HfO8Ti3 (space group P2/m), (100) plane strained biaxially by -1.5%, remaining dimensions unchanged; GFN1-xTB (tight binding); computed E_gap 1.47 eV
HfZr4VN6 (space group Pm); MACE-MPA-0 (machine-learned potential); bulk modulus 234 GPa
C5GeSn6 (space group P3m1); PET-MAD-S 1.6 (machine-learned potential) (remark: doubtful: it includes the strain energy of another functional's geometry); formation energy per atom 0.73 eV per atom
Al2As3GaInP (space group Pm); MS2; mean atomic volume 23.5 Å3/atom
Al3As7GaIn3 (space group R3m); PBEsol; formation energy per atom -0.29 eV per atom
Co3Ag (space group P-6m2); EAM (force field); stiffness matrix element C44 47.75 GPa; VRH Poisson's ratio 0.350; aggregate compressional wave velocity V_P 4.914 km s⁻¹; aggregate shear-wave velocity V_S 2.358 km s⁻¹; elastic Debye temperature θ_D 337.5 K
R-manganese dioxide; r2SCAN; max. atomic spin moment m_s 2.778 Bohr magnetons; vs measured: MnO2 (P42/mnm): ordered moment 2.34 μB (for Mn)
CdPbSeTe (space group R3m), +3% strain along [11-20], no Poisson relaxation; PBEsol; ΔE vs. the undeformed cell 5.784 meV/atom; uniaxial stress (tension positive) 2.263 GPa
silica (space group Fd-3m), ε_biax = +1% in the (111) plane; non-SCC DFTB (tight binding); mean atomic volume 16.4 Å3/atom; vs measured: unstrained SiO2 (Fd-3m): volume 15.04 Å³/atom (diffraction)
ReSe3TeW (space group P3m1), under an applied pressure of 6 GPa; rev-vdW-DF2; DOS within ~0.2 eV of E_F 0.584 states/eV per atom
bcc niobium; PET-OMat-S (machine-learned potential); energy relative to fcc -310.6 meV/atom
cubic aluminum antimonide, ε_biax = +3% in the (111) plane; HSE06@PBE; computed direct band gap 1.545 eV; vs measured: unstrained AlSb (zincblende, F-43m): smallest direct gap 2.2 eV (300 K)
HfMoN2 (space group P-6m2), at 10 GPa; r2SCAN; cell length a 2.915 Å; lattice parameter c 5.749 Å; mass per unit volume 11.87 g cm⁻³; mean NN distance 2.181 Å; shortest Hf–neighbor distance in the first coordination shell 2.281 Å; longest Hf–X distance (X = first-shell neighbor) 2.281 Å
CrN2Zr (space group P-3m1); HSEsol (remark: not the ground state); max. atomic spin moment m_s 2.367 Bohr magnetons
AlGaInO6Sc (space group R3), +1.5% strain along [0001], no Poisson relaxation; LDA (remark: without LO-TO splitting); top zone-centre optical mode 672 cm⁻¹
Ga4S3Se5Tl4 (space group P3m1), (0001) plane strained biaxially by +2%, remaining dimensions unchanged; PET-MAD-S 1.6+D3(BJ) (machine-learned potential); ΔE vs. the undeformed cell 6.178 meV/atom; mean in-plane stress (negative in compression) 1.796 GPa
PdNi3Si4 (space group Pm), +1% biaxial strain in the (001) plane; LDA; longest Si–X distance (X = first-shell neighbor) 2.780 Å; ε_⊥ (normal to the (001) plane) -1.089 %
platinum dioxide, free-standing 2D crystal; LDA; average in-plane Young's modulus of the sheet 141.8 N/m
BaMg4P4Sr (space group P-3m1); PET-MAD-S 1.6 (machine-learned potential); frequency of the lowest Γ-point optical mode (negative values denote imaginary frequencies) 68.52 cm⁻¹
CdZn4Te5 (space group I-4m2), +0.5% biaxial strain in the (001) plane; PBE; computed E_gap 0.90 eV
bismuth chloride, free-standing 2D crystal; revPBE; VBM depth below vacuum 7.74 eV
GdO3Sc (space group P3m1); r2SCAN (remark: doubtful: it includes the strain energy of another functional's geometry); formation energy per atom -3.71 eV per atom
hcp magnesium; MACE-MPA-0 (machine-learned potential) (remark: without LO-TO splitting); top zone-centre optical mode 222 cm⁻¹; vs measured: highest zone-centre phonon 7.23 THz (hcp, 290 K, Γ3+ mode, from force-constant fit to measured phonon data)
CuGaAsCl (space group I212121); LDA; formation energy per atom -0.31 eV per atom